Calculated properties

Cs2PdI2Cl4 in I4/mmm, (100) surface, 16.1 Å film / DFT (r2SCAN) / ionization potential: 6.62 eV
NbMo3S4Se4 in Pmm2, I substituting for S (next to 3 Mo), 1 in 16 / vdW-DF2 / density of states within about 0.4 eV of the Fermi level: 0.285 states/eV per atom
NaLi2AgI4 in I-42m, no. 121 / DFT (LDA) / mean electron mass: 0.30 electron masses
Ta5Nb2 in I4/mmm, no. 139, (001) slab, 11.5 Å thin film / hybrid DFT (HSE06) (remark: doubtful: it includes the strain energy of another functional's geometry) / surface energy: 2.41 J/m²
KEuPdO3 in C2/m, no. 12, Hf-on-Eu substitution (HfEu), substitution level 1/6 / DFT-PBEsol / lattice constant a: 12.93 Å / lattice constant b: 3.888 Å / lattice constant c: 7.315 Å / mean distance from the doped site to its 7 nearest neighbours: 2.215 Å / change in volume per atom: -0.952 %
Ga4Al4As7Sb in Cm, no. 8, neutral vacancy on the As sublattice (VAs) (site 7 of 7), cell size N_atoms = 32 / SCAN+rVV10 / theoretical gap between filled and empty levels: 0.000 eV
mercury chromite (HgCr2O4) in I41/amd, no. 141, neutral vacancy on the Hg sublattice (VHg), cell size N_atoms = 28 / PBEsol+DMFT / largest lasting moment of a d shell in the paramagnet: 2.931 μB / largest instantaneous moment of a d shell: 3.074 μB
fct iron platinum / DFT-PBEsol / density of states within about 0.4 eV of the Fermi level: 0.787 states/eV per atom / spin polarisation near the Fermi level: -29.21 % / largest spin moment on one atom: 2.830 μB / magnetocrystalline anisotropy (positive for an easy axis): 1.460 meV/atom / magnetocrystalline anisotropy per volume (positive for an easy axis): 17.47 MJ/m³ / orbital moment of the most magnetic element: 0.062 μB [experimental value: ordered moment 2.8 μB (for Fe, by neutron diffraction, on a bulk sample); FePt (L1_0, P4/mmm): magnetic anisotropy constant 7 MJ/m³ (uniaxial)]
Ca3Ga5 in P21/m, no. 11, neutral vacancy on the Ca sublattice (VCa) (next to 6 Ca and 9 Ga), supercell of 32 atoms, under gallium-rich conditions / SevenNet-0 (machine-learned potential) / defect formation energy: 0.38 eV
CoPt3 in R-3m / DFT (r2SCAN) / density of states within about 0.2 eV of the Fermi level: 0.949 states/eV per atom / mean Fermi velocity: 4.556 10⁵ m/s / spin polarisation near the Fermi level: -30.61 % / largest spin moment on one atom: 2.203 μB [experimental value: CoPt3 (Cu3Au type, Pm-3m): ordered moment 1.64 μB (for Co, atomically ordered)]
CaCuAl in I4/mmm, no. 139 / DFT (r2SCAN) (remark: doubtful: it includes the strain energy of another functional's geometry) / energy of formation: -0.27 eV per atom
Mg2Zn5S7 in R3m, no. 160, neutral vacancy on the S sublattice (VS) (site 3 of 7), vs. pure elements, 42 atoms/cell / DFT (r2SCAN) / defect formation energy: 4.37 eV
Ta3V2C5 in I4/mmm, (110) surface, 4.3 Å film / hybrid DFT (HSE06) / density of states within about 0.2 eV of the Fermi level: 0.298 states/eV per atom
Zn2GeTe4 in I-42m, no. 121 / PET-OMAD-S (machine-learned potential) (remark: without LO-TO splitting) / top optical phonon: 219 cm⁻¹
Ga4Al2N5P in R3, no. 146, neutral vacancy on the N sublattice (VN) (site 1 of 3), cell size N_atoms = 24 / DSH (remark: doubtful) / theoretical widest gap near the Fermi level: 1.457 eV
Cu2HgSnTe4 in I-42m, Sc substituting for Sn, 1 in 4 / DFT (r2SCAN) / lattice constant a: 6.219 Å / lattice constant c: 12.49 Å / mean distance from the doped site to its 4 nearest neighbours: 2.795 Å / change in volume per atom: -0.304 %
TiRuIrAl in F-43m, no. 216 / hybrid DFT (HSE06) / theoretical band gap: 0.97 eV
Ta3Sn in Pm-3n, Al substituting for Sn, 1 in 16 / HISS / density of states within about 0.4 eV of the Fermi level: 0.719 states/eV per atom
CoAl5 in I4/mcm, no. 140, neutral interstitial Co (Co_i), cell size N_atoms = 24 / r2SCAN+rVV10 / density of states within about 0.4 eV of the Fermi level: 0.328 states/eV per atom
RbFeS2O8 in P-3, no. 147, neutral interstitial S (S_i), cell size N_atoms = 36 / r2SCAN+rVV10 (remark: not the ground state; doubtful) / theoretical widest gap near the Fermi level: 1.028 eV
AgCu2Al4 in I4mm, no. 107 / hybrid DFT (HSE06) / density of states within about 0.2 eV of the Fermi level: 0.298 states/eV per atom
Ti2Co3Al3 in P4mm, Pb substituting for Al (12-fold site), 1 in 12 / WC (remark: doubtful: it includes the strain energy of another functional's geometry) / substitution energy: 1.68 eV
SrAg5Al7 in Cm, no. 8, neutral vacancy on the Ag sublattice (VAg) (12-fold site), cell size N_atoms = 26 / r2SCAN+D3(BJ)+SOC / density of states within about 0.4 eV of the Fermi level: 0.252 states/eV per atom
Cd2SPo in I-42d, no. 122 / DFT-PBEsol / shear modulus (Hill average): 13.62 GPa / Young's modulus (Hill average): 37.25 GPa / elastic constant C11: 57.98 GPa / elastic constant C12: 40.77 GPa / elastic constant C13: 41.65 GPa / elastic constant C33: 56.45 GPa